First-principles data

1. CdI2-type silicon disulfide, at 2 GPa: rev-vdW-DF2 volume 17.3 Å³ per atom [lab value: SiS2 (I-42d) at ambient pressure: volume = 21.34 Å³/atom (diffraction)]
2. tetragonal ScB4Sb5 (I-4): mBJ calculated band gap 0.99 eV
3. hexagonal SiSe2 (silicon diselenide) (P63/mmc): MACE-MPA-0 (machine-learned potential) (remark: doubtful: it includes the strain energy of another functional's geometry) energy relative to the C2221 structure 358.4 meV/atom
4. trigonal PtAgCu2Al6 (P3m1): PBEsol formation energy -0.34 eV per atom
5. hexagonal ScRhGe (P-62m): r2SCAN volume 16.4 Å³ per atom
6. orthorhombic ZrAu3 (Pmmn): r2SCAN density of states within about 0.2 eV of the Fermi level 0.486 states/eV per atom, shear modulus (Hill average) 48.90 GPa, Young's modulus (Hill average) 133.0 GPa, Poisson's ratio (Hill average) 0.360, longitudinal speed of sound in a polycrystal 3.798 km/s, transverse speed of sound in a polycrystal 1.776 km/s
7. SrPd2ZnAl (I-4m2): PBEsol (remark: without LO-TO splitting) highest zone-center phonon frequency 266 cm⁻¹
8. tetragonal CaAgO2 (P4/mmm): PBEsol formation energy -1.57 eV per atom